Computed values

copper gallium oxide [No. 194], with the lattice vectors of CuAlO2 | GGA-PBEsol | total (electronic + ionic) dielectric constant 10.2
B1 barium selenide, +3.6% strain applied along the [111] axis | GGA-PBEsol | total (electronic + ionic) dielectric constant 14.2; vs measured: unstrained BaSe (Fm-3m): static permittivity = 10.7
aluminum nitride [No. 216] | GGA-PBE | total (electronic + ionic) dielectric constant 8.7; vs measured: AlN (F-43m): static permittivity = 8.07 (film, from the ellipsometric dielectric function)
rock-salt SrSe [Fm-3m] | GGA-PBE | total (electronic + ionic) dielectric constant 11.9; vs measured: static permittivity = 8.5
NaI [Pm-3m] | GGA-PBEsol (remark: doubtful) | total (electronic + ionic) dielectric constant 18.7; vs measured: NaI (Fm-3m): static permittivity = 7.28 (293 K)
alpha-lithium aluminum oxide, -1.2% (0001) biaxial strain | GGA-PBE | total (electronic + ionic) dielectric constant 11.9
ordered Cs0.5Rb0.5Cl [No. 123], +1% (001) biaxial strain | GGA-PBE | total (electronic + ionic) dielectric constant 10.8
bismuth oxide bromide [No. 62], +1.5% (001) biaxial strain | GGA-PBEsol | total (electronic + ionic) dielectric constant 27.0
sinoite (disilicon dinitride oxide), +1.2% strain applied along the [100] axis | DFT-LDA | total (electronic + ionic) dielectric constant 6.2; vs measured: unstrained Si2N2O (Cmc21): static permittivity = 4.8 (ceramic, at 10 GHz)
BN [F-43m], +1% biaxial strain in the (001) plane | GGA-PBE | total (electronic + ionic) dielectric constant 7.1; vs measured: unstrained BN (F-43m): static permittivity = 7.1 (300 K, infrared reflectivity)
Al2PAs [R3m] | GGA-PBEsol | total (electronic + ionic) dielectric constant 11.0
zinc-blende AlP [F-43m] | GGA-PBEsol | total (electronic + ionic) dielectric constant 10.5; vs measured: static permittivity = 9.8 (300 K)
Ge2SiN4 [No. 9], -3% strain applied along the [010] axis | GGA-PBEsol | total (electronic + ionic) dielectric constant 11.3
antifluorite sodium selenide | GGA-PBEsol | total (electronic + ionic) dielectric constant 7.1
lithium thiogallate [No. 164], +1.5% (0001) biaxial strain | GGA-PBEsol | total (electronic + ionic) dielectric constant 22.2
Th2N2Te [No. 139] | DFT-LDA | total (electronic + ionic) dielectric constant 29.9